DFT results

Formula & Space group & Case & observed & Theory & Remark & Result \\
\hline
iron pyrite (FeS2) & - & - & - & DFT (r2SCAN) & - & magnetic moment 0.00 μB per atom \\
orthorhombic Cs2Sb & Pnma & - & volume 46.27 Å³/atom (diffraction) & r2SCAN-L & - & volume 49.5 Å³ per atom \\
L10 FePt & P4/mmm & - & formation enthalpy -45.9 kJ/mol, or -0.238 eV per atom (give or take 0.02) & AM05 & - & formation energy -0.18 eV per atom \\
tetragonal MnPt (platinum manganese) & P4/mmm & - & ordered moment 4.3 μB (tetragonal, for Mn, 290 K) & DFT-LDA & - & spin moment of Mn 3.31 μB \\
cubic In3La & Pm-3m & - & a = 4.739 Å & revPBE & - & lattice constant a 4.838 Å \\
zinc-blende BP & F-43m & - & formation enthalpy -115.5 kJ/mol (298 K, fluorine combustion calorimetry) & vdW-DF2 & - & formation energy -0.41 eV per atom \\
barite-type potassium perchlorate & - & - & static permittivity 5.9 (295 K, dielectric measurement at 2 MHz) & DFT-LDA & - & static dielectric constant 6.0 \\
Heusler GaFeCo2 & - & - & a = 5.737 Å (298 K) & PBE0 & - & lattice constant a 5.735 Å \\
orthorhombic InBr (indium(I) bromide) & Cmcm & - & a = 4.46, b = 12.39, c = 4.73 Å (diffraction, on the paper's own axes) & DFT-LDA & - & lattice constant a 4.396 Å; lattice constant b 11.812 Å; lattice constant c 4.407 Å \\
O'3-sodium nickel oxide & - & on the r2SCAN+U structure & bulk modulus 119.6 GPa (monoclinic Jahn-Teller distorted layered, 290 K, high-pressure neutron powder diffraction) & RPA & - & bulk modulus 124 GPa \\
hexagonal PbPt & P63/mmc & - & formation enthalpy -69 kJ/mol (give or take 0.034, by direct synthesis calorimetry) & PET-MAD (a learned potential that was trained on r2SCAN), at its own relaxed structure and not DFT's & - & formation energy -0.30 eV per atom \\
zinc-blende ZnSe & F-43m & - & a = 5.671 Å (cubic) & AM05 & - & lattice constant a 5.654 Å \\
K3B6O10Br & R3m & - & volume 13.12 Å³/atom (296 K, diffraction) & r2SCANh & - & volume 13.0 Å³ per atom \\
La4Cu6MnS10 & P-1 & - & - & DFT (PBE) & - & spin moment of Mn 4.17 μB \\
orthorhombic VCu2RbS4 & Ama2 & on the r2SCAN structure & band gap 1.45 eV (optical measurement) & LC-ωPBE & - & calculated least direct gap 6.98 eV \\
chalcopyrite copper aluminum disulfide & I-42d & on the r2SCAN structure & band gap 3.5 eV (chalcopyrite, direct) & r2SCAN0 & - & calculated least direct gap 4.07 eV \\
hexagonal Mo3Fe2O8 & P63mc & - & - & optB86b-vdW & in its own antiferromagnetic order & magnetic moment 0.00 μB per atom \\
brownmillerite-type dicalcium ferrite & - & - & volume 12.40 Å³/atom (diffraction) & BLYP & - & volume 13.0 Å³ per atom \\
LiF & Fm-3m & - & cohesive energy 4.45 eV per atom (from formation heats) & DFT (r2SCAN) & - & cohesive energy 4.39 eV per atom \\
monoclinic MoAg2I4O14 & C2/c & - & - & rev-vdW-DF2 & - & lattice constant a 12.370 Å; lattice constant b 5.699 Å; lattice constant c 17.432 Å; cell angle β 98.79 degrees \\
alpha-dibismuth trimolybdenum dodecaoxide & - & - & static permittivity 19 (ceramic, at microwave frequency) & PBE+U & - & static dielectric constant 26.0 \\
1T-zirconium disulfide & P-3m1 & on the r2SCAN+rVV10 structure & - & PBE0 & - & calculated least direct gap 3.07 eV \\
calcite-type manganese carbonate & - & - & - & r2SCAN0 & - & calculated least direct gap 7.03 eV \\
rock-salt nickel oxide & - & - & bulk modulus 170.4 GPa (rhombohedrally distorted rock salt, single crystal, single-crystal x-ray diffraction under pressure) & PET-OMat, Reuss's bound at 300 K, on a structure that the potential relaxed and DFT didn't & - & bulk modulus 177 GPa \\